First-principles data

Ba2Mg(BO3)2 (R-3m), N on O's site | r2SCAN with HSE06 band edges | zero-phonon energy for electron capture at a centre of charge 0 3.84 eV | reorganisation energy λ for electron capture by a centre of charge 0 1.02 eV | average phonon energy ⟨ħω⟩ for electron trapping at a defect of charge 0 84 meV | Huang–Rhys factor S (lower bound, electron capture, q = 0) 12.1 | classical activation energy for non-radiative electron capture by a centre of charge 0 1.95 eV | emission peak energy for radiative electron capture in charge state 0 2.82 eV
Ge(SeO3)2(010) slab (P21/c, #14), O-terminated, with O, Se, O and Ge beneath, from the bulk band edges | HSE06 hybrid DFT | electron affinity (EA) 4.6 eV
BaMgZn2Al (I-4m2), (001) surface, ending in Ba over Zn | r2SCAN meta-GGA | electron work function 2.3 eV
LiNbO3-type lithium tantalate | r2SCAN meta-GGA | volume per atom 11 Å3/atom; vs experimental value: volume 10.56 Å³/atom (diffraction)